| crystal | symmetry | case | functional | result | experiment |
|---|---|---|---|---|---|
| wurtzite gallium phosphide | - | - | LDA | a-axis lattice constant 3.801 Å; c-axis lattice parameter 6.271 Å | GaP (P63mc): a = 3.842, c = 6.335 Å (nanostructure, synchrotron X-ray diffraction) |
| CoNiB2 | No. 11 | - | PBEsol | a-axis lattice constant 3.882 Å; unit-cell edge length b 2.980 Å; c-axis lattice parameter 5.612 Å; ρ 7.500 g/cm3; mean NN distance 1.934 Å; conventional-cell β 108.3 ° | - |
| W2Se3Te | No. 31 | - | rev-vdW-DF2 | a-axis lattice constant 3.360 Å; unit-cell edge length b 5.809 Å; c-axis lattice parameter 13.44 Å; ρ 9.270 g/cm3; mean NN distance 2.578 Å; average layer-to-layer distance 6.719 Å | - |
| Hf5S6Se4 | No. 156 | Bi substitutional on Hf (site 4 of 5), on 1 of 15 sublattice sites | PBE+D3(BJ) | a-axis lattice constant 3.669 Å; c-axis lattice parameter 29.48 Å; avg. dopant–NN distance (6 neighbors) 2.728 Å; ΔV/V (per-atom volumes) 0.998 % | - |
| PtNiGeSi | P21/m | - | PBEsol | a-axis lattice constant 5.314 Å; unit-cell edge length b 3.537 Å; c-axis lattice parameter 5.994 Å; ρ 10.45 g/cm3; mean NN distance 2.361 Å; conventional-cell β 90.11 ° | - |
| MgCd2ZnS4 | No. 156 | - | r2SCAN | a-axis lattice constant 4.029 Å; c-axis lattice parameter 13.22 Å | - |
| Sc6CdIn | No. 187 | Ta substitutional on Sc (site 2 of 2), on 1 of 18 sublattice sites | PBEsol | a-axis lattice constant 6.311 Å; c-axis lattice parameter 5.089 Å; avg. dopant–NN distance (12 neighbors) 3.080 Å; ΔV/V (per-atom volumes) -1.494 % | - |
| WAsI | No. 6 | - | r²SCAN+D3(BJ) | a-axis lattice constant 6.242 Å; unit-cell edge length b 3.429 Å; c-axis lattice parameter 13.21 Å; conventional-cell β 90.80 ° | - |
| 1T-PtSe2 | P-3m1 | Nb substituting for Pt, 1 in 9 | rev-vdW-DF2 | a-axis lattice constant 3.739 Å; c-axis lattice parameter 5.244 Å; avg. dopant–NN distance (6 neighbors) 2.615 Å; ΔV/V (per-atom volumes) 2.238 % | - |
| GaAl2N3 | No. 8 | - | PBE | a-axis lattice constant 16.40 Å; unit-cell edge length b 3.157 Å; c-axis lattice parameter 5.102 Å | - |
| beta-NaFeO2-type magnesium silicon nitride | - | - | r2SCAN | a-axis lattice constant 5.269 Å; unit-cell edge length b 6.447 Å; c-axis lattice parameter 4.982 Å | a = 5.272, b = 6.473, c = 4.986 Å (300 K, time-of-flight neutron powder diffraction, on the paper's own axes) |
| Al2PAs | R3m | Mg substituting for Al (next to 3 As and 1 P), 1 in 14 | PBEsol | a-axis lattice constant 3.938 Å; c-axis lattice parameter 19.58 Å; avg. dopant–NN distance (4 neighbors) 2.534 Å; ΔV/V (per-atom volumes) 0.944 % | - |
| Ni2GeSi | No. 4 | - | LDA | a-axis lattice constant 4.546 Å; unit-cell edge length b 4.475 Å; c-axis lattice parameter 4.561 Å; ρ 7.810 g/cm3; mean NN distance 2.338 Å; conventional-cell β 91.38 ° | - |
| Pb2STe | R-3m | Cl substituting for Te, 1 in 7 | PBEsol | a-axis lattice constant 4.333 Å; c-axis lattice parameter 21.52 Å; avg. dopant–NN distance (6 neighbors) 3.199 Å; ΔV/V (per-atom volumes) -0.542 % | - |
| wurtzite cadmium sulfide | No. 186 | - | PBEsol | a-axis lattice constant 4.118 Å; c-axis lattice parameter 6.703 Å | a = 4.135, c = 6.749 Å (hexagonal) |
| TaMoC2 | P-6m2 | O substituting for C, 1 in 24 | r2SCAN | a-axis lattice constant 2.969 Å; c-axis lattice parameter 5.698 Å; avg. dopant–NN distance (6 neighbors) 2.258 Å; ΔV/V (per-atom volumes) -0.160 % | - |